Janus SSeSn (space group P3m1, trigonal) by PBE+D3(BJ) -> C33 30.44 GPa, C44 10.85 GPa
monoclinic AlGa2In3P6 (space group Cm, monoclinic), +2% uniaxial deformation along [100] by PET-MAD-S 1.6+D3(BJ) (machine-learned potential) -> strain energy 3.413 meV/atom, σ (uniaxial, tension positive) 2.419 GPa
tetragonal ordered Ta0.5Nb0.5Co3 (space group P4/mmm, tetragonal) by GGA-PBEsol -> bulk modulus K 268 GPa
orthorhombic P4Sr3 (space group Fdd2, orthorhombic), +3% uniaxial deformation along [001] by GGA-PBEsol -> unit-cell parameter a 14.09 Å, unit cell dimension b 17.06 Å, cell parameter along the c axis 5.967 Å, mass per unit volume 3.583 g/cm3, mean nearest-neighbour (NN) spacing 2.577 Å, minimum first-shell distance around P 2.236 Å [observed: P4Sr3 (Fdd2): a = 14.3, b = 17.372, c = 5.839 Å (diffraction, on the paper's own axes)]